DFT results

compound & symmetry & case & functional & remark & result & lab value \\
\hline
Ti2V2SSe7 & P3m1 & - & vdW-DF2 & - & theoretical electronic band gap 0.0 eV & - \\
Co$_2$ZrSi$_2$ & I4/mmm & - & DFT-r2SCAN & - & ΔE$_f$ -0.8 eV per atom & - \\
C6H4F8N2O6 & P-1 & +0.8% biaxial strain in the (100) plane & HSE06+D3 & - & maximum first-shell bond length around oxygen 1.424 Å; out-of-plane strain normal to (100) -0.175 % & - \\
Li$_3$Zn & Fm$\bar{3}$m & - & RPA@r²SCAN & doubtful: it includes the strain energy of another functional's geometry & ΔE$_f$ -0.1 eV per atom & - \\
thiourea (CH$_4$N$_2$S) & Pnma & under 1.5 GPa & r²SCAN+D3(BJ) & without LO-TO splitting & maximum zone-center phonon frequency (no LO-TO splitting) 3546 cm⁻¹ & CH4N2S (Pnma) at ambient pressure: highest zone-centre phonon 3377 cm⁻¹ (powder, FTIR transmission) \\
M'-LuTaO$_4$ & - & (100) plane strained biaxially by +1% & DFT-PBEsol & - & harmonic mean of the directional hole effective masses 1.691 m_0; strain-induced change in total energy 1.613 meV per atom; mean in-plane stress (negative in compression) 2.476 GPa & - \\
YVIr2Sb2 & Pmn21 & - & DFT-HSE06 & - & theoretical electronic band gap 1.2 eV & - \\
CaGaIn & P63/mmc & - & DFT-r2SCAN & doubtful: it relaxed to a cell whose proportions differ from the given one's by over 8% & average DOS within approximately ±0.4 eV of the Fermi level 0.398 states/eV per atom & - \\
1T-TaTe$_2$ & P$\bar{3}$m1 & - & DFT (LDA) & - & average DOS within approximately ±0.2 eV of the Fermi level 0.582 states/eV per atom; avg. Fermi velocity v$_F$ 5.393 10⁵ m/s & - \\
PbZn3S2Se2 & Cmm2 & - & DFT-HSE06 & - & theoretical minimum direct band gap 2.548 eV; harmonic mean of the directional hole effective masses 0.722 m_0 & - \\
1T-ZrTe$_2$ & P$\bar{3}$m1 & - & r²SCAN+rVV10 & - & average DOS within approximately ±0.2 eV of the Fermi level 0.232 states/eV per atom; avg. Fermi velocity v$_F$ 3.961 10⁵ m/s & - \\
TlAlPAs & Pmm2 & - & DFT-PBEsol & - & average volume per atom 25 Å³ per atom & - \\
BaCoGa6 & P4/mmm & at 10 GPa & DFT-PBEsol & - & average volume per atom 17 Å³ per atom & - \\
Cd$_3$Be$_5$S$_4$Se$_4$ & P3m1 & - & DFT-r2SCAN & - & average volume per atom 20 Å³ per atom & - \\
HfZrTi$_2$Cu$_4$Si$_8$ & I4mm & under +3% shear between [110] and [001] & CHGNet 0.3.0 (machine-learned potential) & - & strain-induced change in total energy -0.820 meV per atom; tangential stress 0.296 GPa & - \\
MoWCo4Ni2 & Cmmm & +2.4% biaxial strain in the (010) plane & v2-sregTM & - & theoretical electronic band gap 0.0 eV & - \\
CH$_3$Cl$_3$Sn & Pnma & under 3 GPa & rSCAN & - & theoretical minimum direct band gap 4.207 eV & - \\
Mn2Au4Zn3 & C2/m & - & PBEsol+DMFT & - & theoretical electronic band gap 0.0 eV & - \\
Ta$_3$PdPt$_2$ & P4/mmm & - & SOGGA11 & - & average DOS within approximately ±0.2 eV of the Fermi level 0.657 states/eV per atom & - \\
ScB$_2$N$_3$ & P$\bar{6}$m2 & - & r²SCAN+rVV10 & - & D$_{calc}$ 3.021 g cm⁻³; nearest-neighbor distance averaged over all atoms 1.661 Å; length of lattice vector a 2.688 Å; c lattice constant 19.08 Å; mean bond length between the Sc site and its 3 nearest neighbours 1.877 Å & - \\
LaCeCu$_2$Si$_2$ & P$\bar{3}$m1 & - & SevenNet-0 (machine-learned potential) & - & lowest optical phonon frequency at Γ (imaginary shown as negative) 69.38 cm⁻¹ & - \\
Pb$_3$Hg$_2$S$_4$Se & I$\bar{4}$m2 & - & DFT-PBEsol & - & ΔE$_f$ -0.2 eV per atom & - \\
Ga$_4$NP$_2$As & P3m1 & - & DFT-r2SCAN & - & average volume per atom 19 Å³ per atom & - \\
Sc2Ni2Zn & Immm & - & DFT (LDA) & - & theoretical electronic band gap 0.0 eV & - \\
Hf$_3$Cu$_2$AgS$_8$ & R$\bar{3}$m & - & PET-OMat-S (machine-learned potential) & - & G$_H$ 19.45 GPa; polycrystalline Young's modulus (Hill) 53.67 GPa; C11 132.7 GPa; C12 56.82 GPa; C13 48.68 GPa; C33 104.1 GPa & - \\
La$_2$SbTe & Imma & - & DFT-PBEsol & - & average DOS within approximately ±0.4 eV of the Fermi level 0.456 states/eV per atom & - \\
Mg$_3$CdZn$_3$O$_7$ & R3m & - & DFT-r2SCAN & - & harmonic mean of the directional hole effective masses 0.801 m_0 & - \\
C$_9$H$_5$N & P$\bar{1}$ & under 1 GPa & DSH & doubtful: the k-mesh, or the interpolation on it, may be too coarse & theoretical electronic band gap 4.7 eV & - \\
ScIr2Co & P4/mmm & - & DFT-r2SCAN & - & magnetic moment per atom 0.6 μB per atom & - \\
C$_{10}$H$_2$CuF$_{12}$O$_4$ & P$\bar{1}$ & under 4 GPa & r²SCAN+D3(BJ) & - & magnetic moment per atom 0.0 μB per atom & - \\
Zn6S3SeTe2 & Cm & - & DFT (LDA) & doubtful: it includes the strain energy of another functional's geometry & ΔE$_f$ -0.6 eV per atom & - \\
Ta$_7$Mo & P4/mmm & (001) plane strained biaxially by +1% & DFT-r2SCAN & doubtful & strain-induced change in total energy 2.473 meV per atom & - \\